First-principles data

When AgAuCaCdMg in C222_1 is calculated with HSE, the D(E) averaged from about 0.2 eV below to about 0.2 eV above EF is 0.414 states/eV per atom.

We ran GGA-PBEsol on SnSiGe2 in R3m (+1.5% biaxial strain in the (0001) plane) and found that its out-of-plane strain ε⊥ for the (0001) orientation is -0.657 %.

When SiTa in P2_13 is calculated with r²SCAN (remark: without LO-TO splitting), the highest Γ-point phonon frequency is 422 1/cm.

When LiO2Sr in P4/mmm is calculated with HSE (remark: doubtful: it includes the strain energy of another functional's geometry), the E_f is -1.70 eV/atom.

We ran SOGGA on Al3Co4Ti in I4/mmm and found that its E_f is -0.62 eV/atom.

When Na4PdPtSe4 in Cm is calculated with r²SCAN, the effective mass of electrons is 0.66 m₀.

When Sn2Pb4SiO8 in I-4m2 is calculated with DD-RSH-CAM, the computed energy band gap is 2.94 eV.

In experiments on VZn3 (Pm-3m), the volume is 14.24 Å³/atom (diffraction). When VZn3 in P6_3/mmc is calculated with SevenNet-0 (machine-learned potential), the mean atomic volume is 14.2 Å^3/atom.

When InBiTe2 in C2/m is calculated with GGA-PBEsol, the mean atomic volume is 36.9 Å^3/atom.

We ran GGA-PBEsol on Nb3AuN in Pm-3m and found that its lowest zone-center optical phonon frequency (negative if imaginary) is 114.1 1/cm.

When AsPd2SiSr in I4mm is calculated with r²SCAN+rVV10, the D(E) averaged from about 0.2 eV below to about 0.2 eV above EF is 0.432 states/eV per atom.

We ran r²SCAN-L on cubic perovskite BaFeO3 and found that its D(E) averaged from about 0.2 eV below to about 0.2 eV above EF is 0.229 states/eV per atom, its spin polarization near the Fermi level is -11.07 % and its maximum site-projected spin moment is 2.972 Bohr magnetons.

We ran PET-OMAD-S (machine-learned potential) on C2In4SSe in I-4 and found that its Voigt–Reuss–Hill shear modulus is 35.70 GPa, its modulus of elasticity (Hill average) is 92.88 GPa, its stiffness matrix element C11 is 110.7 GPa, its stiffness matrix element C12 is 61.31 GPa, its stiffness matrix element C13 is 62.51 GPa and its stiffness matrix element C33 is 105.9 GPa.

When CaAuAs in Amm2 is calculated with DFT-LDA, the mean atomic volume is 21.6 Å^3/atom.

We ran HSE on Cd2Zn2SeTe3 in P3m1 and found that its computed energy band gap is 1.07 eV.

When NiAu4Cu in P4/mmm is calculated with HSE, the E_f is 0.04 eV/atom.